Q: What does hybrid DFT (HSE06) give for the (101) surface of Y3Ag2In (P4/mmm) (6.8 Å film)?
A: The calculated energy band gap is 0.00 eV.

Task: estimate the WC result for a (10-10)-oriented trigonal BaMnP₂Se₈ surface (P-3) (film thickness 10.5 Å).
Answer: calculated energy band gap 0.27 eV

Q: What does DFT (r2SCAN) give for Sc2Sn5Ge (Amm2)?
A: The calculated energy band gap is 0.00 eV.

Task: estimate the HSEsol result for the (110) surface of TaRuAu (I4mm) (9.3 Å film).
Answer: calculated energy band gap 0.00 eV

Q: What does rev-vdW-DF2 give for trigonal TiNb₂Ru₃ (P-3m1)?
A: The calculated energy band gap is 0.00 eV.

Q: What does HSE12 give for a sheet of PbI2 (P3m1) (4 layers)?
A: The calculated energy band gap is 3.26 eV.
Experiment gives PbI2 (R-3m) a band gap of 2.98 eV (film, 1 layer, scanning tunnelling spectroscopy).

Task: estimate the r2SCAN-L result for an atomically thin sheet of rhombohedral ordered Zr₀.₂₅Ti₀.₇₅Se₂ (R-3m) (number of layers: 2).
Answer: calculated energy band gap 0.00 eV

Q: What does DFT (PBEsol) give for a (100)-oriented orthorhombic Mn₅Co surface (Cmmm) (film thickness 7.0 Å) (remark: doubtful)?
A: The calculated energy band gap is 0.00 eV.

Q: What does hybrid DFT (HSE06) give for a (11-20)-oriented rhombohedral AgInSeTe surface (R3m) (film thickness 4.4 Å)?
A: The calculated energy band gap is 2.55 eV.

Q: What does hybrid DFT (HSE06) give for a (110)-oriented tetragonal TaCu₂Zn₃ surface (P4/mmm) (film thickness 6.0 Å)?
A: The calculated energy band gap is 0.00 eV.

Q: What does hybrid DFT (HSE06) give for a (11-20)-oriented trigonal Ti₄CP₂N surface (P-3m1) (film thickness 4.7 Å)?
A: The calculated energy band gap is 0.00 eV.

Q: What does DFT (r2SCAN) give for a (110)-oriented tetragonal WPt₅Zn₄ surface (P4/mmm) (film thickness 5.9 Å)?
A: The calculated energy band gap is 0.00 eV.